Computed values

With PBEsol, we obtain for the (010) surface of NiAsP (space group Pca21) (11.1 Å film) (remark: doubtful) an average DOS within approximately ±0.2 eV of the Fermi level of 0.141 states/eV per atom.
Calculations on the (100) surface of Zr2Si3Ge (space group C2) (6.7 Å film) with LDA yield an average DOS within approximately ±0.2 eV of the Fermi level of 0.561 states/eV per atom.
Calculations on a (11-20) slab of ordered SnS0.2Se0.8 (space group R-3m) (4.2 Å thin film) with PBE yield an ionisation energy of 4.76 eV.
With SevenNet-0 (machine-learned potential), we obtain for MgCd2Zn3O6 (space group R3) a S-wave velocity of the polycrystalline material of 2.396 km s⁻¹ and a Debye temperature from elastic wave velocities of 335.2 K.
Calculations on an isolated sheet of ordered Sb2S1.5Se1.5 (space group Pmn2_1) (2L) with LDA yield an ionisation energy of 5.53 eV.
Calculations on the (11-20) surface of NiAs-type CrSb (space group P63/mmc) (8.0 Å film) with PBEsol yield an E_vac − E_F of 4.65 eV.
With r²SCAN, we obtain for a (111) slab of Cs2SnI6 double perovskite (20.0 Å thin film) an ionisation energy of 5.90 eV. When Cs2SnI6 (Fm-3m) is measured, the ionisation energy is 5.94 eV (powder, 300 K, UPS).
Calculations on Ge2Sb4Se3Te5 (space group Cm) with optB88-vdW yield a volume per atom of 31.2 Å^3/atom.